Simulation summary

tetragonal AlBN₂ [No. 115] (under 2.5 GPa) was studied in LDA, where its mean atomic volume equals 8 A^3/atom.

Within r2SCAN+D3(BJ), ZrTiSnS6 [P3m1] (+2% uniaxial strain along [11-20]) (remark: without LO-TO splitting) is found to have a highest optical phonon frequency at Γ of 370 1/cm.

orthorhombic ScIn₂Ga₂N₅ [No. 44] was studied in PET-MAD-S 1.6+D3(BJ) (machine-learned potential), where its bulk elastic modulus equals 158 GPa.

Within HISS+SOC, orthorhombic RuPtRhAl₃ [No. 38] is found to have a mean atomic volume of 14 A^3/atom.

orthorhombic MoZr₂N [No. 71] was studied in optPBE-vdW, where its formation energy from the elements equals -0.7 eV/atom.

tetragonal copper zinc tin sulphide (Cu₂ZnSnS₄) [No. 82] (biaxial ε∥ = +3.6%, (001) plane) was studied in LDA, where its mean atomic volume equals 19 A^3/atom. As measured, unstrained Cu2ZnSnS4 (I-4) has a volume of 20.02 Å³/atom (293 K, diffraction).

LiSiNO [R3m] was studied in r²SCAN, where its density ρ equals 2.857 g/cm³, its average nearest-neighbor distance equals 1.711 Å, its lattice parameter along the a axis equals 2.917 Å, its cell length c equals 15.39 Å and its mean distance between the silicon site and the 4 closest atoms equals 1.739 Å.

GaAl3P3Sb [Cm] (at 2 GPa) was studied in GGA-PBEsol, where its mean atomic volume equals 22 A^3/atom.

cubic Nb₂MoIr [No. 225] was studied in PBEsol+DMFT, where its largest screened d-shell local moment in the paramagnetic phase equals 0.082 Bohr magnetons, its largest equal-time local magnetic moment of any d shell equals 1.716 Bohr magnetons and its effective mass enhancement equals 1.073.

SrCa3O4 [Pm-3m] was studied in rigid-ion Morse (force field), where its mean atomic volume equals 14 A^3/atom.

triclinic GaPOS₃ [No. 1] (ε_[001] = +2.4%, uniaxial) was studied in G0W0+BSE, where its Eb (lowest direct exciton) equals 0.629 eV, its lowest bright exciton energy equals 4.811 eV and its 589 nm refractive index with excitonic contributions included equals 2.205.

Within HSE, monoclinic Ba₄Mg₃ZnAl₂ [No. 8] is found to have a theoretical band gap of 0.0 eV.

Within r²SCAN, orthorhombic AlInPBi [No. 25] is found to have a mean density of states in a window of roughly ±0.2 eV centred on EF of 0.024 states/eV per atom.

TaTiMo2P4 [Amm2] was studied in AM05, where its mean atomic volume equals 14 A^3/atom.

rhombohedral Zn₅CdO₆ [No. 155] was studied in GGA-PBEsol, where its maximum phonon frequency at Γ (simulation cell) equals 574.7 1/cm.

tetragonal ScB₃As₄ [No. 115] was studied in GGA-PBEsol, where its mean atomic volume equals 16 A^3/atom.

Within HSE, tetragonal MoRu₃Ge₂ [No. 123] is found to have a softest optical mode frequency at q = 0 (negative if unstable) of 93.71 1/cm.

rhombohedral CsRb₂BiF₆ [No. 146] was studied in r²SCAN (remark: without LO-TO splitting), where its highest optical phonon frequency at Γ equals 434 1/cm.

Within HSE, monoclinic Nb₆W [No. 12] is found to have a theoretical band gap of 0.0 eV.

Within GW (G0W0 from r2SCAN), chalcopyrite zinc silicon nitride is found to have a theoretical band gap of 4.8 eV.

tetragonal CaPt₂GaGe [No. 107] was studied in LDA, where its mean atomic volume equals 18 A^3/atom.

lime (CaO) was studied in r²SCAN, where its bulk elastic modulus equals 117 GPa. In experiments on it, the bulk modulus is 112.5 GPa (adiabatic).

tetragonal TiVCo₂As₂ [No. 115] was studied in r2SCAN+rVV10, where its formation energy from the elements equals -0.6 eV/atom.

Within r²SCAN, CrB-type YGe is found to have a mean atomic volume of 23 A^3/atom.

La5Si [Cmmm] was studied in PET-OMat-S (machine-learned potential), where its Voigt–Reuss–Hill shear modulus equals 17.50 GPa, its E_Hill equals 45.24 GPa, its Poisson's ratio (Hill) equals 0.293, its polycrystalline P-wave velocity equals 3.070 km s⁻¹, its transverse elastic wave velocity in the polycrystal equals 1.661 km s⁻¹ and its Debye temperature ΘD from the average sound velocity equals 174.7 K.

Ta2HfSiC4 [P3m1] was studied in LDA (remark: doubtful: it includes the strain energy of another functional's geometry), where its formation energy from the elements equals 0.0 eV/atom.

hexagonal rubidium dichloroiodate (RbICl₂) [No. 194] was studied in MACE-MPA-0 (machine-learned potential), where its mean atomic volume equals 49 A^3/atom.

rhombohedral Ge₃C [No. 166] (biaxial ε∥ = +1.6%, (0001) plane) was studied in r²SCAN, where its strain along the (0001) plane normal equals -0.500 %.

BaGeSb [P-6m2] (on the lattice of BaGeAs) was studied in MS2, where its theoretical band gap equals 0.0 eV.

Within HISS, Ti2Ni [I4/mmm] (+1.2% biaxial strain in the (001) plane) is found to have a mean density of states in a window of roughly ±0.2 eV centred on EF of 0.490 states/eV per atom, an average Fermi velocity of 5.277 10⁵ m/s, a total energy per atom referenced to zero strain of 2.136 meV atom⁻¹ and a direction-averaged in-plane stress σip (positive for tension) of 2.138 GPa.

Within LDA, trigonal LiScSe₂ [No. 164] (remark: doubtful: it includes the strain energy of another functional's geometry) is found to have a formation energy from the elements of -1.6 eV/atom.

MgZnSe2 [R-3m] (-3.6% biaxial strain in the (10-10) plane, other dimensions held) was studied in SCAN+rVV10, where its total energy per atom referenced to zero strain equals 31.94 meV atom⁻¹ and its direction-averaged in-plane stress σip (positive for tension) equals -7.843 GPa.